formula, symmetry, system, method, volume [Å³ per atom], experimental value
cubic HfPbO₃, Pm3̄m, -, LDA, 13.4, "HfPbO3 (Pbam): volume 14.10 Å³/atom (100 K, diffraction)"
ordered Sn₀.₅Ge₀.₅O₂, P4̄2₁m, -, PBE, 11.2, -
WMoS3Se, P3m1, at 3 GPa, GFN1-xTB (tight binding), 16.9, -
TiO2, P3221, -, MACE-MPA-0 (machine-learned potential), 19.7, TiO2 (P42/mnm): volume 10.39 Å³/atom (diffraction)
RuZrSr₂O₆, C2/m, -, PBE, 13.3, -
ordered Cd₀.₅Hg₀.₅S, Cm, -, PBEsol, 25.2, -
cubic ZrBaO₃, Pm3̄m, uniaxial strain ε = -1% along [111], PET-OMat-S (machine-learned potential), 15.1, unstrained ZrBaO3 (Pm-3m): volume 14.73 Å³/atom (diffraction)
ordered PbSe₀.₅Te₀.₅, R3̄m, -, PBE, 32.6, -